DFT results

compound, symmetry, experiment, method, formation energy per atom [eV/atom]
SrH₂SiO₄, I4̄2d, -, r²SCAN, -2.42
LiF, P63/mmc, "LiF (Fm-3m): formation enthalpy = -616.9 kJ/mol (298 K, NIST-JANAF thermochemical tables)", r²SCAN, -3.15
Mn₂ZnO₄, I4₁/amd, "formation enthalpy = -1.9796 eV/atom (hetaerolite, 298.15 K)", r²SCAN, -1.99
cubic CoKF₃, -, -, r²SCAN, -2.62
ZnNiMn, P4̄m2, -, r²SCAN, -0.20
Mn₄La₃As₃O₄, P4/mmm, -, r2SCAN+rVV10, -2.08
Fe₂SrAs₂, I4/mmm, -, r²SCAN, -0.64
Co₂NiZn₂Se₅, P4̄m2, -, r²SCAN, -0.48
cubic V₂AlO₄, -, -, r²SCAN, -2.83
CrMoO3, R-3, -, HSE, -2.02
Sn₃Fe₄V₂Ti₃, P3̄m1, -, r²SCAN, -0.13
LiFeO2, Pna21, "LiFeO2 (alloy, Fm-3m): formation enthalpy = -750.7 kJ/mol (solution calorimetry)", r2SCAN+U, -1.94
Fe₂RaAsP, I4mm, -, GGA-PBE, -0.62
AlBa₂F₇, P4₂/m, -, GGA-PBE, -3.76
Co₁₅Th₂Br₂, P3̄, -, r²SCAN, -0.22
SnCo₃CuSe₅, P4̄m2, -, r²SCAN, -0.25